SevenNet-l3i5 (machine-learned potential) run on WCo2Zn [P4/mmm], (001) biaxial strain, ε = -0.8% (remark: doubtful: it relaxed to a cell whose proportions differ from the given one's by over 8%) finished: volume = 12.5 Å³ per atom
rev-vdW-DF2 run on SnNS3 [R-3], under uniaxial strain of -3.6% in the [11-20] direction, other dimensions fixed finished: computed band gap = 0.00 eV
GAM run on Sc2FeGa4Ge2 [I4/mmm] finished: formation energy = -0.33 eV per atom
MACE-MPA-0+D3(BJ) (machine-learned potential) run on In2Al2Ga2Te5Se [Cm], +1.5% [010] uniaxial strain finished: volume = 31.2 Å³ per atom
HSE06+D3 run on TeO2 [Ima2] (remark: doubtful) finished: hole mass (harmonic mean over directions) = 1.897 m_e
r2SCAN run on MnTe [I-4m2] finished: lattice constant a = 4.488 Å, lattice constant c = 6.242 Å, density = 4.822 g/cm³, mean distance to the nearest neighbour = 2.733 Å; vs measured: MnTe (hexagonal, P63/mmc): density 6 g/cm³ (298 K)
PBEsol run on PbCd3Se2S2 [P1], P1 ordered phase, 50% dissimilar pairs finished: density = 6.027 g/cm³, mean distance to the nearest neighbour = 2.576 Å, lattice constant a = 7.768 Å, lattice constant b = 8.104 Å, lattice constant c = 8.105 Å
BEEF-vdW run on V4ZnSnC2 [P-6m2] (remark: doubtful: it includes the strain energy of another functional's geometry) finished: formation energy = -0.33 eV per atom
MACE-MPA-0 (machine-learned potential) run on ZrTiMn2Co2 [C2221] finished: formation energy = -0.29 eV per atom
PBEsol run on Tl2NiCl5 [I4mm] finished: elastic constant C33 = 22.66 GPa, elastic constant C44 = 1.11 GPa, largest spin moment on one atom = 0.642 μB, Poisson's ratio (Hill average) = 0.419
r2SCAN run on alpha-WB [I41/amd], +4.5% [100] uniaxial strain finished: computed band gap = 0.00 eV; vs measured: unstrained WB (I41/amd): band gap 0 eV (a metal, no gap)
PBEsol run on Sc3Pt2In [P4/mmm] (remark: without LO-TO splitting) finished: highest zone-center phonon = 280 cm⁻¹
r2SCAN run on Zn2Ge2PAs3 [Fmm2] finished: density = 5.057 g/cm³, mean distance to the nearest neighbour = 2.378 Å
HSE06 run on NbTiMoS6 [P3m1] finished: computed band gap = 0.00 eV
HSE03 run on beta-NbPt3, external pressure of 15 GPa finished: density of states within about 0.4 eV of the Fermi level = 0.351 states/eV per atom
rev-vdW-DF2 run on SiCl3 [R-3], external pressure of 1.5 GPa finished: computed band gap = 4.82 eV
PBEsol run on Ru2RhNi2Ga5 [R-3m] finished: volume = 12.9 Å³ per atom
PBEsol run on Ca2MgAg4Zn3 [P-4m2] finished: density of states within about 0.2 eV of the Fermi level = 0.428 states/eV per atom
r2SCAN run on La2Y2PtCu3 [Pmm2], Pmm2 ordered phase, 25% dissimilar pairs finished: volume = 23.5 Å³ per atom
PBEsol run on Rb3TaSeTe3 [R3m], using the K3TaSeTe3 cell parameters finished: computed smallest direct gap = 1.322 eV
vdW-DF2 run on MnFe5Pt2 [Pmmm] (remark: doubtful: it relaxed to a cell whose proportions differ from the given one's by over 8%) finished: formation energy = -0.04 eV per atom
r2SCAN run on Heusler NbNi2Sn finished: density of states within about 0.2 eV of the Fermi level = 0.512 states/eV per atom, mean Fermi velocity = 4.267 10⁵ m/s, shear modulus (Hill average) = 49.26 GPa, Young's modulus (Hill average) = 135.9 GPa, elastic constant C11 = 218.0 GPa, elastic constant C12 = 173.5 GPa
MACE-MPA-0+D3(BJ) (machine-learned potential) run on CuNbO3 [P21/c], (001) biaxial strain, ε = +2% finished: volume = 11.6 Å³ per atom; vs measured: unstrained CuNbO3 (C2/m): volume 13.54 Å³/atom (diffraction)
LDA run on Ti3In [Cmcm] (remark: doubtful: the average over energy may be far from the value at the Fermi level itself, and can even change the other way) finished: density of states within about 0.2 eV of the Fermi level = 1.001 states/eV per atom